ferroelectric LiTaO3(11-20) slab, film thickness 10.3 Å by PBE0@PBE → calculated band gap 6.01 eV; vs experimental value: bulk LiTaO3 (R3c): band gap = 4.7 eV
SnS(010) slab (space group Pnma, orthorhombic), film thickness 8.1 Å by hybrid DFT (HSE06) → calculated band gap 1.69 eV; vs experimental value: bulk SnS (orthorhombic (GeS-type, Pnma)): band gap = 1.16 eV (single crystal, 20 K, x-polarised optical absorption)
TiGa3, (100) film, about 8 Å thick by DFT (PBE) → calculated band gap 0.00 eV
AgCu2Sn, (100)-oriented film, thickness ≈ 9 Å, indices referred to the ordered cell, In substituted for the outermost Sn by DFT (r2SCAN) → calculated band gap 0.00 eV
YNbO4(001) slab (space group P2/c, monoclinic), film thickness 10.6 Å by HSE06@PBE → calculated band gap 5.54 eV; vs experimental value: bulk YNbO4 (C2/c): optical gap = 4.4 eV (luminescence excitation spectrum)
Bi3SbTe6 (space group Cm, monoclinic), 2D sheet, 1 monolayer by PBEsol+D3 → calculated band gap 0.87 eV
PbGe2Si3C6 (space group P31m) by HSE06@PBE → calculated band gap 2.64 eV
AlB2N3(100) slab (space group Imm2, orthorhombic), film thickness 4.1 Å by HSEsol → calculated band gap 2.44 eV
TiWRu2 (space group P4/mmm), (110) surface, 6.3 Å film by DFT (PBEsol) → calculated band gap 0.00 eV
MgZn5S2Se3Te (space group Pm, monoclinic) by DFT (r2SCAN) → calculated band gap 1.37 eV
Al3VO6 (space group R-3, rhombohedral) by AM05 → calculated band gap 0.00 eV
chalcopyrite InGaP2 (space group I-42d, tetragonal) by DFT (PBEsol) → calculated band gap 1.10 eV; vs experimental value: Ga0.5In0.5P (alloy, F-43m): band gap = 1.9 eV (298 K, direct, disordered, lattice-matched to GaAs, spectroscopic ellipsometry)
RbO3Cl (space group R3m) by HSE06@PBE → calculated band gap 6.99 eV
Al3InGa2As6 (space group P1, triclinic) by DFT (r2SCAN) → calculated band gap 1.53 eV
NaBiTe2(11-20) slab (space group R3m, rhombohedral), film thickness 10.5 Å by PBE0@PBE → calculated band gap 2.15 eV
Li2SnN2(11-20) slab (space group P-3m1, trigonal), film thickness 4.9 Å by hybrid DFT (HSE06) → calculated band gap 1.49 eV
rock-salt ScN (space group Fm-3m), (001) surface, 8.9 Å film by PBE+rVV10L → calculated band gap 0.00 eV; vs experimental value: bulk ScN (Fm-3m): band gap = 0.9 eV
body-centered cubic Nb(001) slab, film thickness 19.6 Å by DFT (PBEsol) → calculated band gap 0.00 eV; vs experimental value: bulk Nb (Im-3m): band gap = 0 eV (a metal, no gap)
antifluorite Li2Se(111) slab (space group Fm-3m, cubic), film thickness 13.7 Å by hybrid DFT (HSE06) → calculated band gap 4.02 eV
Y2ScInN4 (space group Pmmm, orthorhombic) by DFT (PBE) → calculated band gap 0.65 eV
Y4HfZrSi2O14 (space group Cm) by HSE06@PBE → calculated band gap 6.44 eV
HfZrTi2O8 (space group I-4, tetragonal) by GW (G0W0@PBE) → calculated band gap 4.88 eV
Sr2CeSnO6 (space group P4/mmm) by HSEsol → calculated band gap 4.51 eV
Ga2LuAlO6 (space group R3, rhombohedral) by HSE06@PBE → calculated band gap 5.15 eV